Computed values

According to SevenNet-0 (machine-learned potential), a sheet of Bi<sub>2</sub>S<sub>3</sub> has a min. optical phonon freq. at Γ (imag. as negative) of 29.30 1/cm.
According to DFT-PBE, monoclinic Y<sub>2</sub>TaPO<sub>8</sub> (Cm) has a density of 6.050 g/cc, a mean nearest-neighbour (NN) spacing of 1.883 angstrom, a lattice parameter a of 14.69 angstrom, a b-axis length of 3.765 angstrom, a c lattice constant of 5.149 angstrom and a ∠(a, c) of the conventional cell of 93.61 deg.
According to DFT-PBEsol, monoclinic HfSnO<sub>4</sub> (P2<sub>1</sub>/c) (ε_[001] = +2%, uniaxial) has an atomic volume of 12 Å³/atom.
At the WC level, cubic Pt<sub>3</sub>Cd (Pm-3m) (remark: doubtful) shows a Fermi velocity averaged over the Fermi surface of 3.896 10⁵ m/s.
According to LAK, triclinic ZnGe<sub>2</sub>O<sub>5</sub> (P-1) has a calculated direct band gap of 3.217 eV.
According to DFT-PBEsol, MnFe2Al (I4/mmm) (at 6 GPa) has a lattice parameter a of 3.927 angstrom, a c lattice constant of 5.542 angstrom, a density of 7.524 g/cc, a mean nearest-neighbour (NN) spacing of 2.403 angstrom, a shortest Mn–X distance (X in the first shell) of 2.403 angstrom and a maximum first-shell Mn–neighbour separation r<sub>max</sub> of 2.403 angstrom.
At the PBE+U level, tetragonal EuCu<sub>4</sub>P<sub>2</sub> (P4<sub>2</sub>/mnm) shows an E<sub>f</sub> of -0.4 eV/atom.
At the DFT-PBE level, Ga6AlN7 (C2/m) (+1% biaxial strain in the (100) plane) (remark: doubtful) shows a directionally averaged hole effective mass (harmonic mean) of 0.791 m₀.
At the DFT-PBE level, a sheet of AlN (biaxially strained in plane by +1.6%) shows a calculated direct band gap of 3.507 eV.
According to DFT (r2SCAN), rhombohedral Ge<sub>5</sub>SiN<sub>8</sub> (R-3m) (ε_[1-100] = -2.4%, uniaxial) has an average electron effective mass of 0.36 m₀.
According to PBE+U, monoclinic NiSnNb<sub>2</sub>O<sub>8</sub> (C2/m) (under biaxial strain of -1% in the (001) plane) has a directionally averaged hole effective mass (harmonic mean) of 1.458 m₀ and a largest atomic spin magnetic moment of 1.743 μB.
At the PW91 level, trigonal ZrNb<sub>2</sub>N<sub>3</sub> (P-3m1) shows an E<sub>f</sub> of -1.3 eV/atom.
According to BLYP, tetragonal Ga<sub>5</sub>P<sub>4</sub>Sb (I-4m2) has an E<sub>f</sub> of -0.4 eV/atom.
At the DFT (LDA) level, Sc$_{2}$BiTiO$_{6}$ (R32) (remark: doubtful: it includes the strain energy of another functional's geometry) shows an E<sub>f</sub> of -2.9 eV/atom.
At the DFT-PBE level, Ru2Rh3CoAl6 (Pmmm) shows a maximum first-shell Rh–neighbour separation r<sub>max</sub> of 3.000 angstrom.
According to DFT (LDA), VSTe (P-3m1) (remark: doubtful) has a min. optical phonon freq. at Γ (imag. as negative) of 25.91 1/cm.
At the optB88-vdW level, monoclinic ZrPtSe<sub>4</sub> (P2/m) (under 8 GPa) (remark: doubtful) shows a N(E) within ~0.2 eV of E<sub>F</sub> of 0.150 states/eV per atom.
According to DFT-PBEsol, VCrRu2N4 (P3m1) has a N(E) within ~0.2 eV of E<sub>F</sub> of 0.800 states/eV per atom.
At the LAK level, rhombohedral Hf<sub>2</sub>Zr<sub>2</sub>C<sub>3</sub>N (R3m) (remark: doubtful: it includes the strain energy of another functional's geometry) shows an E<sub>f</sub> of -1.2 eV/atom.
At the PET-MAD-S 1.6 (machine-learned potential) level, Ag2KInF6 (Fm-3m) shows an E<sub>f</sub> of -2.0 eV/atom.
According to DFT-PBEsol, monoclinic GeSi<sub>3</sub>O<sub>8</sub> (C2/m) (under biaxial strain of +2% in the (100) plane, other dimensions fixed) has a mean nearest-neighbour (NN) spacing of 1.803 angstrom, a shortest O–X distance (X in the first shell) of 1.787 angstrom and a maximum first-shell O–neighbour separation r<sub>max</sub> of 1.925 angstrom.
According to vdW-DF-C09, beta-V2N (P-31m) has a N(E) within ~0.2 eV of E<sub>F</sub> of 0.526 states/eV per atom.
At the r2SCAN+D4 level, tetragonal MgB<sub>2</sub>H<sub>8</sub> (P4<sub>2</sub>nm) (under biaxial strain of +0.5% in the (100) plane) shows an atomic volume of 8 Å³/atom.
At the DFT-PBE level, a sheet of PdTaNbTe<sub>6</sub> shows a mean nearest-neighbour (NN) spacing of 2.734 angstrom, a distance between the outermost atomic planes of 4.282 angstrom, a lattice parameter a of 3.591 angstrom, a b-axis length of 20.23 angstrom and an average Te-site bond length (3 nearest neighbors) of 2.810 angstrom.
According to DFT-PBEsol, tetragonal Al<sub>6</sub>P<sub>5</sub>As (P-4m2) (under 3 GPa) has a min. optical phonon freq. at Γ (imag. as negative) of 74.23 1/cm.
Experimentally, SbFeO2F2 (C2/c) at ambient pressure has a volume of 13.15 Å³/atom (293 K, diffraction). According to DFT (r2SCAN), monoclinic SbFeO<sub>2</sub>F<sub>2</sub> (C2/c) (under 6 GPa) has an atomic volume of 12 Å³/atom.
At the HSE06@PBE level, tetragonal LiOH (P4/nmm) shows a calculated E<sub>gap</sub> of 6.2 eV.
Measurements on Ag (Fm-3m) find a shear modulus of 30 GPa (bulk), a Young's modulus of 76 GPa (fcc, 293 K), a C11 of 124 GPa (single crystal, 300 K), a C12 of 93.67 GPa (single crystal, 293 K, adiabatic), a C44 of 46.1 GPa (A1, single crystal, 298 K, adiabatic) and a Poisson's ratio of 0.37 (fcc, annealed). According to SevenNet-0 (machine-learned potential), Ag (Fm-3m) has a Hill shear modulus of 15.75 GPa, a Hill-averaged Young's modulus of 44.67 GPa, a second-order elastic constant C<sub>11</sub> of 104.2 GPa, a second-order elastic constant C<sub>12</sub> of 84.40 GPa, a second-order elastic constant C<sub>44</sub> of 21.49 GPa and a ν (Hill average) of 0.418.
According to DFT-PBEsol, monoclinic Ge<sub>3</sub>Si<sub>3</sub>N<sub>8</sub> (C2) (under biaxial strain of +2% in the (010) plane) has an atomic volume of 11 Å³/atom.
According to DFT-PBE, monoclinic Hg<sub>2</sub>As<sub>3</sub>I (C2/c) has an average electron effective mass of 0.14 m₀.
At the DFT (r2SCAN) level, monoclinic Ga<sub>4</sub>Al<sub>4</sub>P<sub>3</sub>As<sub>5</sub> (Pm) (ε_[010] = -1.6%, uniaxial) shows a directionally averaged hole effective mass (harmonic mean) of 0.276 m₀.
According to rVV10, Ca2BiTaO6 (Pmm2) has a calculated E<sub>gap</sub> of 1.4 eV.